Simulation summary

Task: estimate the DFT-PBEsol result for divanadium carbide (P-3m1) (fixed Nb2C cell).
Answer: density of states within about 0.2 eV of the Fermi energy 0.840 states/eV per atom, Fermi velocity averaged over the Fermi surface 1.864 10⁵ m/s, directionally averaged bare plasma frequency 2.282 eV, in-plane Drude plasma frequency 2.382 eV, free-carrier plasma energy in the c direction 2.068 eV and ρ0λ averaged over transport directions 20.94 10⁻¹⁶ Ω m²

Q: What does DFT (LDA) give for BeTe (F-43m) (at 6 GPa)?
A: The Voigt–Reuss–Hill shear modulus is 47.81 GPa, the VRH-averaged elastic modulus E is 121.4 GPa, the elastic tensor component C11 is 132.7 GPa, the elastic tensor component C12 is 65.19 GPa and the elastic tensor component C44 is 60.37 GPa.
Experimentally, BeTe (F-43m) has a C11 of 89 GPa (film, Raman frequencies of folded acoustic phonons).